Calculated properties

Q: What does r²SCAN+D3(BJ) give for CuAlSe2(101) surface [P4_2/m] (t_film = 8.3 Å)?
A: The electron affinity is 3.69 eV.

Q: What does HLE17 give for BaMnP2Se8 [P-3]?
A: The largest spin moment on one atom is 3.906 μB.

Task: estimate the PBEsol result for a (101) film of V8Pt (about 11 Å thick ({310} on the underlying cubic axes)).
Answer: density of states within about 0.2 eV of the Fermi level 1.112 states/eV per atom

Task: estimate the HSE06 result for Mg2PbMnO6 [R3].
Answer: net magnetic moment 0.30 μB/atom

Q: What does PET-OMAD-S (machine-learned potential) give for a Mg_{Zn}⁰ center (site 2 of 3) in ordered Mg0.2Hg0.2Zn0.6Te [Cm] (30-atom simulation cell, with respect to the elemental phases)?
A: The formation energy is -0.85 eV.

Q: What does PBEsol give for a S_{i}⁰ center in ordered Cd0.5Zn0.5S0.75Se0.25 [Fmm2] (32-atom simulation cell, with respect to the elemental phases)?
A: The formation energy is 1.42 eV.

Q: What does r²SCAN+SOC give for a V_{Nb}⁰ center (14-fold site) in Nb3Ru4Ga [R-3m] (periodic cell with 32 atoms)?
A: The density of states within about 0.4 eV of the Fermi level is 0.551 states/eV per atom.

Q: What does r²SCAN give for W substituting for Hf in Hf2AlGe4 [P-4m2] (1 in 8)?
A: The density of states within about 0.4 eV of the Fermi level is 0.263 states/eV per atom.

Task: estimate the HSE06 result for PdRhNi2AsP [P4mm].
Answer: volume 12.7 Å³/atom

Q: What does r²SCAN+rVV10+SOC give for a neutral Au-on-Pd antisite in PdAuAg4 [C2/m] (36-atom cell, from the pure elements) (remark: doubtful: it includes the strain energy of another functional's geometry)?
A: The formation energy is 0.14 eV.

Q: What does r²SCAN give for a (100)-oriented film of FeCo2Pt (~7 Å thick, outermost Fe replaced by Ru)?
A: The work function is 4.76 eV.

Task: estimate the PBEsol result for Zn2SiO4 [I-42m].
Answer: elastic constant C13 97.95 GPa, elastic constant C33 130.1 GPa, elastic constant C44 55.13 GPa, Poisson's ratio (Hill average) 0.352, longitudinal speed of sound in a polycrystal 6.028 km/s and transverse speed of sound in a polycrystal 2.879 km/s

Task: estimate the r²SCAN result for ScZrFeSi2 [C2/m].
Answer: calculated band gap 0.00 eV

Q: What does PBEsol give for BaPdO3(010) surface [C2/m] (t_film = 8.4 Å)?
A: The surface energy is 0.74 J/m2.

Task: estimate the r²SCAN+rVV10+SOC result for a V_{Sr}⁰ center (7-fold site) in Sr8In2P [P-1] (periodic cell with 33 atoms).
Answer: density of states within about 0.4 eV of the Fermi level 0.819 states/eV per atom

Task: estimate the HSE06 result for Sc5Sb4S(100) surface [I4/mmm] (t_film = 6.0 Å).
Answer: calculated band gap 0.00 eV

Task: estimate the mTASK result for CoPt3 [P4/mmm].
Answer: net magnetic moment 0.83 μB/atom
Measurements on Co0.25Pt0.75 (Pm-3m) find a saturation moment per atom of 0.7 μB.

Q: What does r²SCAN give for BaWN3(110) surface [C2/m] (t_film = 14.9 Å)?
A: The surface energy is 0.66 J/m2.

Q: What does vdW-DF-C09 give for MoPd2 [Immm]?
A: The density of states within about 0.4 eV of the Fermi level is 0.673 states/eV per atom.

Task: estimate the rev-vdW-DF2 result for a freestanding sheet of RhNbSe2Te2 [Pm] (2L) (remark: doubtful).
Answer: work function 5.15 eV

Task: estimate the PBEsol result for a P_{B} center (6-fold site) in Nb7Ru6B8 [P6/m] (1 out of 16).
Answer: substitution energy -0.21 eV

Task: estimate the PBEsol result for Mg4SnSe3Te2 [Cm].
Answer: median energy of the optical transitions 3.698 eV

Task: estimate the MACE-MPA-0 (machine-learned potential) result for Au3Cu2In [Cmmm] (remark: without LO-TO splitting).
Answer: highest zone-center phonon frequency 174 cm-1

Q: What does PBEsol give for a neutral La vacancy (next to 4 Au and 3 Pt) in La4Pt3Au [Pmm2] (32-atom cell)?
A: The density of states within about 0.4 eV of the Fermi level is 0.741 states/eV per atom.

Q: What does HSE06 give for RuOsTe4(110) surface [P2/m] (t_film = 12.8 Å)?
A: The ionization energy is 5.01 eV.

Task: estimate the MVS result for Sc2Ti2MoAl3 [F222] (remark: doubtful: the average over energy may be far from the value at the Fermi level itself, and can even change the other way).
Answer: density of states within about 0.4 eV of the Fermi level 0.446 states/eV per atom

Q: What does LDA give for Y9Al3S2O [P-3m1] (remark: doubtful: it includes the strain energy of another functional's geometry)?
A: The formation energy is -1.10 eV/atom.

Q: What does optB88-vdW give for a neutral N vacancy in Nb3N2 [R-3c] (40-atom cell, Nb-rich) (remark: doubtful: it includes the strain energy of another functional's geometry)?
A: The formation energy is -0.11 eV.

Q: What does HSE06 give for a neutral P vacancy (site 2 of 2) in Ga7P6As [R3] (28-atom cell, from the pure elements) (remark: doubtful: it includes the strain energy of another functional's geometry)?
A: The formation energy is 4.10 eV.

Task: estimate the PBEsol+DMFT result for a neutral Co-on-Fe antisite (site 1 of 6) in Fe14CoGe [Cmmm] (32-atom cell).
Answer: largest lasting moment of a d shell in the paramagnet 1.943 μB and largest instantaneous moment of a d shell 2.405 μB

Task: estimate the r²SCAN+D3(BJ) result for a freestanding sheet of AgP2BiSe6 [R-3] (2L) (remark: doubtful).
Answer: mean electron effective mass 0.23 m_e

Q: What does MGGAC give for Sn substituting for Ga in CuGaBr4 [I-4] (20% Sn)?
A: The net spin moment of the cell is 1.002 μB and the largest spin moment on one atom is 0.246 μB.